| Formula | Symmetry | System | Method | Remark | Result | experimental value |
|---|---|---|---|---|---|---|
| Ga3ScCdMgO8 | R3m, rhombohedral | cell parameters taken from MgCdAlGa3O8 | GGA-PBEsol | - | average nearest-neighbor distance 1.980 Å; ⟨dNN⟩ (Sc site, 6-fold coordination) 2.062 Å | - |
| ordered Mg0.5Zn0.5H2O2 | P2/m, monoclinic | biaxially strained by -2.4% in the (100) plane | PBE+D3(BJ) | - | a-axis lattice constant 4.629 Å; cell parameter along the b axis 3.107 Å; c lattice constant 5.376 Å; ρ_calc 3.388 g/cm^3; average nearest-neighbor distance 1.195 Å; maximum first-shell H–neighbour separation r_max 0.972 Å | - |
| Pt2IrFe | Fm-3m, cubic | - | WC | - | total magnetic moment per atom 0.8 μB per atom | - |
| SnTaMoSe6 | P3m1, trigonal | at 4 gigapascals | PBE+D3(BJ) | - | a-axis lattice constant 3.493 Å; c lattice constant 17.38 Å; ρ_calc 7.861 g/cm^3; average nearest-neighbor distance 2.597 Å; ⟨dNN⟩ (Mo site, 6-fold coordination) 2.560 Å | - |
| Ru3YSi2 | P6/mmm, hexagonal | biaxially strained by -2% in the (0001) plane | GGA-PBEsol | doubtful: the k-mesh, or the interpolation on it, may be too coarse | DOS near EF (about ±0.2 eV) 0.936 states/eV per atom | - |
| Y2PCl3 | P4/mmm, tetragonal | biaxially strained by -1.5% in the (100) plane | GGA-PBEsol | - | volume per atom 25 Å³ per atom | - |
| SnSiO4 | C2 | - | SevenNet-l3i5 (machine-learned potential) | - | E_f -2.0 eV atom⁻¹ | - |
| GaIn5P6 | P-4m2, tetragonal | uniaxial [001] strain of +2%, laterally clamped | GGA-PBEsol | - | average nearest-neighbor distance 2.518 Å; shortest bond length from Ga to its first coordination sphere 2.424 Å; maximum first-shell Ga–neighbour separation r_max 2.424 Å | - |
| LaY3Al8 | C2/m | - | PET-OMat-S (machine-learned potential) | - | E_f -0.5 eV atom⁻¹ | - |
| Pd5PtFe6 | P4/mmm, tetragonal | -1.6% axial strain in the [100] direction | MACE-MPA-0 (machine-learned potential) | - | E_strain 2.758 meV atom⁻¹; tension-positive uniaxial stress -4.031 GPa | - |
| HfGe4SiN8 | C2/m | -0.75% uniaxial strain along [001] | HSE06@PBE | - | calculated minimum direct band gap 2.258 eV | - |
| CdLaLiP2 | Pmmm, orthorhombic | at 5 gigapascals | GGA-PBEsol | - | a-axis lattice constant 3.896 Å; cell parameter along the b axis 4.019 Å; c lattice constant 5.751 Å; ρ_calc 5.904 g/cm^3; average nearest-neighbor distance 2.576 Å | - |
| Cu2GaAlO4 | P-3m1 | +1.2% biaxial strain in the (10-10) plane | MACE-MPA-0 (machine-learned potential) | without LO-TO splitting | highest phonon wavenumber at q = 0 (without LO–TO splitting) 697 cm^-1 | - |
| hafnium nitride | P6_3/mmc, hexagonal | - | GGA-PBE | - | a-axis lattice constant 3.159 Å; c lattice constant 5.452 Å; ρ_calc 13.56 g/cm^3; average nearest-neighbor distance 2.277 Å | HfN (fcc, Fm-3m): density = 13.84 g/cm³ (theoretical density) |
| cubic barium titanate | Pm-3m, cubic | - | GGA-PBEsol | - | volume per atom 13 Å³ per atom | volume = 12.86 Å³/atom (diffraction) |
| WTi4CN4 | Imm2, orthorhombic | - | GGA-PBE | - | volume per atom 10 Å³ per atom | - |